Computed values

Calculations on copper cobalt oxide (Cu2Co9O11) (space group P-3m1) with r2SCAN+U yield a V/N of 10 Å3/atom. Calculations on lithium manganese nitride (Li3MnN2) (space group Ibam) with DFT-r2SCAN yield a V/N of 9 Å3/atom. Calculations on LaBS3 (space group Pna21) with HSEsol yield a V/N of 20 Å3/atom. With DFT-PBE, we obtain for manganese ruthenium silicide (MnRu4Si3) (space group P4/mmm) a V/N of 13 Å3/atom. Calculations on MgIr3Sn6 intermetallic (space group I4/mmm) with DFT-r2SCAN yield a V/N of 21 Å3/atom. Calculations on SmTl9 intermetallic (space group C2/m) with DFT-r2SCAN yield a V/N of 29 Å3/atom. Calculations on manganese iron silicide (MnFeSi3) (space group Pcc2) with DFT-r2SCAN yield a V/N of 12 Å3/atom. With DFT-r2SCAN, we obtain for magnesium boride (Mg3B2) (space group P6_3/mmc) a V/N of 14 Å3/atom. Calculations on Sc12Ru7 (space group Im-3) (no spin) with DFT-r2SCAN yield a V/N of 19 Å3/atom. With DFT-r2SCAN, we obtain for YCd2 intermetallic (space group P4/mmm) a V/N of 24 Å3/atom. In the lab, YCd2 (P-3m1) shows a volume of 24.09 Å³/atom (diffraction). Calculations on CsLi2Au2 intermetallic (space group I4/mmm) with DFT-PBE yield a V/N of 28 Å3/atom. With DFT-HSE06, we obtain for Lu2Sn2O7 (space group Fd-3m) a V/N of 12 Å3/atom. Calculations on CaAu intermetallic (space group Pm-3m) (spin-restricted) with DFT-r2SCAN yield a V/N of 23 Å3/atom. Calculations on glaserite-type K3TmV2O8 with DFT-r2SCAN yield a V/N of 16 Å3/atom. In the lab, K3TmV2O8 (P-3m1) shows a volume of 16.29 Å³/atom (293 K, diffraction). Calculations on palladium gallium antimonide (Pd2GaSb) (space group Pmn2_1) with DFT-r2SCAN yield a V/N of 18 Å3/atom. Calculations on RbCr(C2O4)2·2H2O (space group C2/m) with r2SCAN+U yield a V/N of 12 Å3/atom. Measurements on RbCr(C2O4)2·2H2O (C2/m) find a volume of 12.22 Å³/atom (293 K, diffraction). With DFT-r2SCAN, we obtain for VFe2Be (space group Fm-3m) a V/N of 10 Å3/atom. Calculations on bismuth copper oxide (Bi2CuO4) (space group P4/ncc) with DFT-r2SCAN yield a V/N of 15 Å3/atom. Experiment gives it a volume of 14.96 Å³/atom (2 K, diffraction). With DFT-r2SCAN, we obtain for antifluorite Li2Se (space group Fm-3m) a V/N of 18 Å3/atom. Measurements on it find a volume of 18.05 Å³/atom (diffraction). Calculations on CrMn3Co2Ge2 (space group P-4m2) with DFT-r2SCAN yield a V/N of 12 Å3/atom. Calculations on lead lutetium copper telluride (PbLuCuTe3) (space group Cmcm) with r2SCAN+rVV10 yield a V/N of 28 Å3/atom. Calculations on Cs2NaWBr6 (space group Fm-3m) with r2SCAN+U yield a V/N of 34 Å3/atom. Calculations on Sc4ZnGa intermetallic (space group I422) with DFT-r2SCAN yield a V/N of 22 Å3/atom. Calculations on potassium manganese fluoride (KMnF4) (space group P2_1/c) with r2SCAN+U yield a V/N of 14 Å3/atom. Calculations on chromium tungsten oxide (CrWO4) (space group P-1) with DFT-PBE yield a V/N of 11 Å3/atom. Calculations on Mn7Cl12 (space group P-3m1) with r2SCAN+U+rVV10 yield a V/N of 23 Å3/atom. Calculations on Ag3I2Br (space group Immm) with r2SCAN+rVV10 yield a V/N of 26 Å3/atom. Calculations on SiAsH (space group P3m1) with DFT-r2SCAN yield a V/N of 21 Å3/atom. With DFT-PBEsol, we obtain for ordered K0.5Li0.5N3 (space group I4/mcm) a V/N of 15 Å3/atom. Calculations on Ti3S2Br4 (space group Cm) with DFT-r2SCAN yield a V/N of 25 Å3/atom. Calculations on cadmium rhodium oxide (CdRhO3) (space group R-3) with DFT-r2SCAN yield a V/N of 12 Å3/atom. With DFT-r2SCAN, we obtain for SrNi intermetallic (space group P6_3/mmc) a V/N of 30 Å3/atom.